Ti$_{2}$CrCN$_{2}$ (space group P$\bar{3}$m1) by DFT-PBE => mass density 5.455 g/cm³, mean nearest-neighbor separation 2.109 Å, lattice parameter a 3.019 Å, lattice parameter c 7.242 Å, average of the 6 shortest interatomic distances from the Cr site 2.081 Å
CoPt intermetallic (space group Pm$\bar{3}$m), under 4 GPa pressure by DFT-PBEsol => magnetic moment per atom 1.15 μ_B/atom [observed: CoPt (CuAu type, P4/mmm) at ambient pressure: saturation moment per atom = 1 μB (0 K, ordered state)]
barium hafnium niobium oxide (Ba$_{3}$HfNb$_{2}$O$_{9}$) (space group P4/mmm) by DFT-PBEsol => average DOS within approximately ±0.4 eV of the Fermi level 0.170 states/eV per atom
manganese molybdenum nitride (MnMoN$_{2}$) (space group P$\bar{6}$m2), (11$\bar{2}$0)-plane biaxial strain: +1% by DFT-PBEsol => V/N 9.1 Å3/atom
MoWS$_{2}$Se$_{2}$ (space group P$\bar{6}$m2) by rev-vdW-DF2 => calculated electronic band gap 0.87 eV [observed: MoWS2Se2 (alloy, P63/mmc): optical gap = 1.74 eV (nanostructure, UV-Vis absorbance)]
Nb2RuCo (space group P4/mmm) by optB86b-vdW (remark: not the ground state) => V/N 15.1 Å3/atom
In$_{4}$GaP$_{3}$Sb$_{2}$ (space group R3m), (11$\bar{2}$0)-plane biaxial strain: -1.5% by DFT-PBEsol => lattice parameter a 4.237 Å, lattice parameter c 52.08 Å, mass density 5.253 g/cm³, mean nearest-neighbor separation 2.553 Å, minimum first-shell coordination distance d$_{min}$ of In 2.514 Å, distance from In to its farthest first-shell neighbor 2.781 Å
titanium niobium silicide (TiNbSi$_{2}$) (space group Pmmm), +1.5% uniaxial strain parallel to [010] by DFT (LDA) => V/N 14.6 Å3/atom
Ta3VO10 (space group Pm) by MACE-MPA-0+D3(BJ) (machine-learned potential) => V/N 13.6 Å3/atom
ZrTaCo$_{6}$Al$_{4}$ intermetallic (space group Pmm2) by DFT-PBE => magnetic moment per atom 0.25 μ_B/atom
CdZn2SeTe2 (space group Cm), -1.2% biaxial strain in the (010) plane by PET-OMat-S (machine-learned potential) => E$_{strain}$ 2.199 meV per atom, mean biaxial stress (tension positive) -1.008 GPa
SnC (space group P63mc) by DFT (LDA) => hole effective mass (harmonic mean over directions) 0.201 m₀
Na3VO4 (space group I-42m) by DFT-r2SCAN => E$_{f}$ -2.32 eV/atom [observed: Na3VO4 (phase not stated): formation enthalpy = -420 kcal/mol (298 K)]
calcite-type nickelous carbonate, AFM, alternating (0001) planes by DFT-r2SCAN => magnetic moment per atom 0.00 μ_B/atom
scandium indium oxide (ScIn$_{3}$O$_{6}$) (space group R3), (0001)-plane biaxial strain: -0.8% by LAK => conduction-band effective mass 0.30 m₀
AlW$_{6}$ intermetallic (space group Fmmm) by DFT-PBE => average DOS within approximately ±0.2 eV of the Fermi level 0.487 states/eV per atom
Cd$_{6}$Se$_{5}$Te (space group R3), [0001] axis strained by +2%, remaining dimensions unchanged by DFT (LDA) (remark: doubtful) => E$_{strain}$ 2.684 meV per atom
AgIn2 (space group I4/mcm) by PET-OMat-S (machine-learned potential) => V/N 25.4 Å3/atom [observed: volume = 22.17 Å³/atom (diffraction)]
C15 CaPd$_{2}$ (space group Fd$\bar{3}$m), under 1.5 GPa pressure by optB88-vdW => V/N 18.7 Å3/atom
Y2GeMoS8 (space group I-4m2) by DFT-PBEsol => E$_{f}$ -1.03 eV/atom
Sn$_{2}$Pt$_{2}$S$_{7}$Se (space group Cm), [100] axis strained by +3%, remaining dimensions unchanged by optB88-vdW => calculated E$_{g}$^dir 1.443 eV
cubic strontium titanium trioxide (space group Pm$\bar{3}$m), under 4.5 GPa pressure by DFT-PBEsol => V/N 11.6 Å3/atom [observed: SrTiO3 (Pm-3m) at ambient pressure: volume = 11.91 Å³/atom (diffraction)]
CoCl$_{2}$ (cobaltous chloride), two-dimensional crystal by DFT-r2SCAN => EA 5.35 eV
W4SeTe7 (space group P3m1), -3% uniaxial strain along [1-100] by rev-vdW-DF2 => average lateral strain 0.591 %
Ag$_{3}$BO$_{3}$ (silver(I) orthoborate) (space group R$\bar{3}$c) by HSEsol => calculated E$_{g}$^dir 2.176 eV
tantalum phosphide (Ta$_{5}$P$_{6}$) (space group P6$_{3}$/mcm) by DFT-PBE => V/N 16.9 Å3/atom
GaAl$_{2}$AsSb$_{2}$ (space group P3m1), (0001)-plane biaxial strain: -1.5% by DFT-PBE (remark: without LO-TO splitting) => highest optical phonon frequency at Γ 347 cm^-1
CdInAlO4 (space group R3m) by SevenNet-0 (machine-learned potential) (remark: without LO-TO splitting) => highest optical phonon frequency at Γ 615 cm^-1
SnSi$_{6}$Ge$_{7}$ (space group R3), (0001) biaxial strain, ε$_{∥}$ = +1.6%, ε$_{⊥}$ = 0 by GFN1-xTB (tight binding) => E$_{strain}$ 6.447 meV per atom, mean biaxial stress (tension positive) 2.622 GPa
lisitsynite (KBSi$_{2}$O$_{6}$), +1.5% uniaxial strain parallel to [001] by DFT-PBEsol => calculated E$_{g}$^dir 5.412 eV
calcium lead zirconium oxide (Ca$_{2}$PbZrO$_{6}$) (space group Fm$\bar{3}$m) by DFT-PBEsol (remark: without LO-TO splitting) => highest optical phonon frequency at Γ 831 cm^-1
hafnium vanadium carbide (HfV$_{2}$C$_{3}$) (space group C2/m) by DFT (LDA) (remark: doubtful: it includes the strain energy of another functional's geometry) => E$_{f}$ -0.57 eV/atom